First-principles data

Co₂PtNiAl₄ intermetallic (P4/mmm), (110) facet, 9.9 Å thick layer / PBEsol / mean distance to the nearest neighbour 2.447 Å / distance between the film's outermost nuclei 8.316 Å / shortest distance between two atoms 2.360 Å
Ag₂CO₃ (silver carbonate) (P2₁/m) / PBEsol (remark: doubtful) / hole mass (harmonic mean over directions) 1.064 m_e
ordered Hf₀.₂₅Zr₀.₅Ti₀.₂₅O₂ (Cmm2), neutral V_O (site 2 of 4), 24-site supercell, all Δμ = 0 relative to the elemental phases / PBEsol / formation energy 6.7 eV
2H-gallium arsenide / PBEsol / lattice constant a 3.986 Å / lattice constant c 6.573 Å; vs measured: a = 3.989, c = 6.564 Å (powder)
Ti2CrN3 (Immm) / PBEsol / density of states within about 0.2 eV of the Fermi level 0.375 states/eV per atom / spin polarisation near the Fermi level -17.91 % / largest spin moment on one atom 2.142 μB
InBAlAs₃ (Imm2), (100) facet, 7.6 Å thick layer / PBEsol / mean distance to the nearest neighbour 2.304 Å / distance between the film's outermost nuclei 6.387 Å / shortest distance between two atoms 2.038 Å
WMo₆ intermetallic (C2/m) / PET-OMAD-S (machine-learned potential) / bulk modulus 264 GPa
Ti₃GaAl₂ intermetallic (P2/m), (001) facet, 6.9 Å thick layer / PBE / mean distance to the nearest neighbour 2.771 Å / distance between the film's outermost nuclei 4.847 Å / shortest distance between two atoms 2.742 Å
Li₃AgAuF₅ (lithium silver gold fluoride) (Imm2) / PBEsol / mean distance from Au to its 6 nearest neighbours 2.611 Å
In5P3Sb2 (Cm), neutral Sb vacancy (site 2 of 2), 30-atom cell, from the pure elements / TPSS (remark: doubtful: it includes the strain energy of another functional's geometry) / formation energy 1.6 eV
ordered Zr₀.₅Ti₀.₅Si₀.₅Ge₀.₅ (P2₁/m) / PBEsol / density of states within about 0.2 eV of the Fermi level 0.392 states/eV per atom
ordered Sn₀.₅Si₀.₅O₂ (Pmmm) / SevenNet-0 (machine-learned potential) / formation energy -1.9 eV/atom
MoReS₃Se (Pm), nanosheet, 2 ML / revPBE (remark: doubtful) / work function 4.1 eV
IrCuAl4 (I422), neutral Ir vacancy, 24-atom cell, from the pure elements / PET-OMat-S (machine-learned potential) / formation energy 2.6 eV
HfBiZn intermetallic (P4/mmm), (110) facet, 9.1 Å thick layer / PBE (remark: doubtful: it includes the strain energy of another functional's geometry) / surface energy 0.7 J/m2
RhCo (R-3m), (10-10) surface, 6.1 Å film / PBE / work function 4.6 eV